DFT results

compound & space group & case & method & remark & result & measured \\
\hline
rhombohedral ordered Cd$_{0.5}$Zn$_{0.5}$S$_{0.25}$Te$_{0.75}$ & R3m & in the Mg$_2$Zn$_2$STe$_3$ lattice & HSE06 & - & computed band gap 0.98 eV & - \\
trigonal Pt$_2$ZnSi$_2$ & P$\bar{3}$m1 & at p = 8 GPa & r²SCAN & - & cell length a 4.059 Å; lattice parameter c 5.233 Å; mass per unit volume 11.38 g/cm3; average nearest-neighbor distance 2.411 Å; average distance from the Si site to its 5 nearest neighbors 2.494 Å & - \\
rhombohedral FePd$_5$ & R32 & - & PET-OMat-S (machine-learned potential) & - & bulk modulus B$_0$ 127 GPa & - \\
cubic perovskite CsMgF$_3$ & - & initial structure: I4/mcm & HSE06 & - & computed band gap 9.01 eV & - \\
monoclinic Co$_2$Fe$_2$Ni$_3$ & Cm & - & BEEF-vdW & - & net spin moment 1.48 μB/atom & - \\
Al8Te3Se & Amm2 & - & PBEsol & - & mass per unit volume 4.388 g/cm3; average nearest-neighbor distance 2.734 Å; cell length a 5.273 Å; lattice parameter b 5.266 Å; lattice parameter c 18.47 Å; average Al-site bond length (first coordination sphere) 2.807 Å & - \\
rhombohedral LuNi$_2$TaO$_6$ & R3 & - & r²SCAN & - & net spin moment 0.00 μB/atom & - \\
alpha-TiPt & - & [010] axis strained uniaxially by +4.5% & r²SCAN & - & longest Pt bond length in the first coordination shell 2.910 Å; mean transverse strain ε$_{trans}$ -1.124 % & - \\
TaCuTe5 & Cmcm, No. 63 & - & BEEF-vdW & - & ΔE$_f$ -0.16 eV/atom & - \\
rhombohedral BaLi$_4$Sb$_2$ & R$\bar{3}$m & - & r²SCAN & doubtful: it includes the strain energy of another functional's geometry & ΔE$_f$ -0.92 eV/atom & - \\
Hf2CrNi & P4/mmm & on the lattice of Hf2CrPt & PBEsol & - & longitudinal wave speed c$_L$ in a polycrystal 3.924 km s⁻¹; v$_t$ (polycrystal) 1.986 km s⁻¹; Debye temperature (elastic) 259.1 K & - \\
hexagonal Hf$_2$Zr$_2$Al$_3$ & P6/mmm & (0001) plane strained biaxially by +1% & HSE06 & - & near-Fermi-level density of states (DOS, window half-width ≈ 0.2 eV) 0.286 states/eV per atom; total energy per atom referenced to zero strain 3.596 meV per atom; ⟨σ$_∥$⟩ (tension positive) 2.580 GPa & - \\
K3RbCl8F4 & I4/mmm & - & PET-MAD-S 1.6 (machine-learned potential) & - & ΔE$_f$ -1.55 eV/atom & - \\
orthorhombic Al$_5$GaP$_5$As & Pmm2 & +6.75% shear, axes [001] and [010] & HSE12s & - & computed band gap 1.69 eV & - \\
monoclinic C$_4$H$_{10}$N$_2$S$_4$ & P2$_1$/c & - & vdW-DF3-opt2 & - & cell volume per atom 12.1 A^3/atom & - \\
trigonal ScInSe$_2$O$_8$ & P$\bar{3}$m1 & - & PBEsol & - & computed band gap 2.51 eV & - \\
monoclinic ordered Sr$_{0.5}$Ca$_{0.5}$PdAl$_2$Si & C2 & (100) plane strained biaxially by -1.2% & HSE06 & - & computed band gap 0.00 eV & - \\
ZrNH & P4222 & - & SevenNet-l3i5 (machine-learned potential) & - & cell volume per atom 11.2 A^3/atom & - \\
monoclinic HfSi$_4$C$_4$Sn & Cm & (001) plane strained biaxially by +3% & PET-MAD-S 1.6 (machine-learned potential) & - & total energy per atom referenced to zero strain 20.44 meV per atom; ⟨σ$_∥$⟩ (tension positive) 7.257 GPa & - \\
GdCoPb5 & P4/mmm & on the lattice of GdCoIn5 & r²SCAN & - & net spin moment 1.14 μB/atom & - \\
trigonal AsS$_2$ & P$\bar{3}$m1 & - & LDA (VWN) & - & computed band gap 0.00 eV & - \\
rhombohedral TiSnPtS$_6$ & R3 & (0001) plane strained biaxially by +1% & r²SCAN+D3(BJ) & - & m$_e$* 1.21 m0 & - \\
D03 Fe$_3$Ge & - & - & PBEsol & - & near-Fermi-level density of states (DOS, window half-width ≈ 0.2 eV) 0.761 states/eV per atom; Fermi-surface average of v$_F$ 2.717 10⁵ m/s; spin polarisation near the Fermi level -21.28 %; maximum site-projected spin moment 2.523 Bohr magnetons & Fe3Ge (Pm-3m): ordered moment = 2.2 μB (for Fe, by magnetisation measurements) \\
cubic La$_6$Al$_2$O & Fm$\bar{3}$m & - & HSE06 & - & computed band gap 0.00 eV & - \\
hexagonal HfZr$_5$S$_6$ & P$\bar{6}$2m & - & TM & - & ΔE$_f$ -1.46 eV/atom & - \\
hexagonal MgS & P6$_3$mc & - & PBEsol & - & lowest ω$_{opt}$(Γ) (< 0 if imaginary) 42.88 cm⁻¹; mean high-frequency relative permittivity 4.118; zero-frequency electronic refractive index (directional average) 2.029; birefringence n$_∥$ − n$_⊥$ relative to the optic axis 0.009 & MgS (Fm-3m): refractive index = 2.271 (at 589 nm, 298 K); MgS (rock-salt, Fm-3m): electronic permittivity = 5.11 \\
tetragonal Ba$_4$PBiS & I4mm & - & r²SCAN & - & ΔE$_f$ -1.35 eV/atom & - \\
monoclinic La$_2$Mn$_2$CGa$_2$ & C2/m & - & PBEsol & - & near-Fermi-level density of states (DOS, window half-width ≈ 0.2 eV) 0.856 states/eV per atom; spin polarisation near the Fermi level -41.71 %; maximum site-projected spin moment 1.707 Bohr magnetons & - \\
BaCr3O4 & Cmmm & - & r²SCAN & not the ground state & cell volume per atom 15.9 A^3/atom & - \\
L12 TiNi$_3$ & Pm$\bar{3}$m & - & MEAM (force field) & - & bulk modulus B$_0$ 155 GPa & - \\
Sc3HfN4 & Cmmm & -2% uniaxial strain along [001] & r²SCAN & - & longest N bond length in the first coordination shell 2.292 Å; mean transverse strain ε$_{trans}$ 0.389 % & - \\
rhombohedral La$_2$Fe$_{17}$B$_3$ & R$\bar{3}$m & - & PBE & - & cell volume per atom 12.9 A^3/atom & - \\